First-principles data

1. Fe2ZnSn4 (R-3m): r2SCAN meta-GGA (remark: not the ground state) ΔHf 0.17 eV atom⁻¹
2. antiperovskite Sc3InN (Pm-3m), -1.2% biaxial strain in the (111) plane: PET-OMAD-S (machine-learned potential) volume 16.9 Å³ per atom [experiment: unstrained Sc3InN (Pm-3m): volume 17.60 Å³/atom (diffraction)]
3. Hf2PtNiSi4 (Pm), +1.5% biaxial strain in the (001) plane: r2SCAN meta-GGA volume 14.9 Å³ per atom
4. FeCu2 (Fmmm), +0.75% biaxial strain in the (001) plane: r2SCAN meta-GGA (remark: not the ground state) calculated energy gap 0.00 eV
5. chalcopyrite AgAlSe2, -0.5% biaxial strain in the (001) plane: AM05 calculated direct band gap 1.158 eV [experiment: unstrained AgAlSe2 (chalcopyrite, I-42d): band gap 2.55 eV]
6. PtSiCSn (Pmm2): DFT-LDA calculated energy gap 0.00 eV
7. TiFe6Ge4Si2 (P6/mmm), +3% uniaxial strain along [1-100], other dimensions held: HSE06 hybrid DFT net magnetic moment μ 0.01 μ_B/atom
8. Sn3TiTeSe7 (Cm): mBEEF (remark: doubtful: it includes the strain energy of another functional's geometry) ΔHf -0.43 eV atom⁻¹
9. CsHgTlCl6 (P312): BLYP effective mass of electrons 0.85 m0
10. CeFeGe2 (Cmcm), on the lattice of CeFeSi2: HISS calculated energy gap 0.00 eV
11. C51H33Cl3O4S4 (P1), at 2 GPa: HSE06+D3 calculated energy gap 3.39 eV
12. EuMg5Ga2 (Immm): SevenNet-0 (machine-learned potential) ΔHf -0.21 eV atom⁻¹
13. Ba6Zn2GaIn3 (Immm): PET-OMat-S (machine-learned potential) incompressibility 23 GPa
14. BaLaPt4 (F-43m): DFT (PBEsol) ΔHf -0.90 eV atom⁻¹
15. MoRh6Ga (P4/mmm), +1.2% uniaxial strain along [100]: BEEF-vdW density of states within about 0.2 eV of the Fermi energy 0.679 states/eV per atom
16. NbSn3S2Se6 (P2/m), -0.5% uniaxial strain along [001]: r2SCAN+rVV10 calculated energy gap 0.00 eV